DFT results

LDA gives ordered Y3CdAl0.5Ga0.5S7 (P3) (remark: doubtful: it includes the strain energy of another functional's geometry) a ΔEf of -1.7 eV/atom.

optB88-vdW gives BaHfSbBi (R3m) (remark: doubtful: it includes the strain energy of another functional's geometry) a ΔEf of -0.7 eV/atom.

LDA gives ZnSiCS (R3m) (remark: doubtful: it includes the strain energy of another functional's geometry) a ΔEf of 0.3 eV/atom.

LDA gives Si2CGe (I-42d) a ΔEf of 0.1 eV/atom.

PBE predicts that La3Al2GaO9 (P-3m1) has a ΔEf of -3.1 eV/atom.

r2SCAN gives a two-dimensional structure of ordered Sn0.5Ge0.5S2 (P2/m) (thickness 1 layer) (remark: doubtful: it includes the strain energy of another functional's geometry) a ΔEf of -0.3 eV/atom.

MACE-MPA-0 (machine-learned potential) predicts that ordered ZnS0.4Se0.4Te0.2 (R3m) has a ΔEf of -0.7 eV/atom.

SevenNet-l3i5 (machine-learned potential) gives ordered Hf0.5Ti0.5O2 (I41/a) a ΔEf of -3.3 eV/atom. In the lab, HfTiO4 (orthorhombic alpha-PbO2 type, disordered, Pbcn) shows a formation enthalpy of -2034 kJ/mol (powder, 298 K, oxide-melt solution calorimetry with tabulated oxide enthalpies).

SevenNet-l3i5 (machine-learned potential) gives SiTe2 (I-42d) a ΔEf of -0.1 eV/atom.

PBEsol predicts that a two-dimensional structure of BiSb3Te6 has a ΔEf of -0.1 eV/atom.

PBEsol gives TiCo6Si6 (P6/mmm) a ΔEf of -0.6 eV/atom.

PET-OMat-S (machine-learned potential) predicts that a two-dimensional structure of CeTe3 (Cmcm) (thickness 1 layer) (remark: doubtful: it includes the strain energy of another functional's geometry) has a ΔEf of -1.0 eV/atom.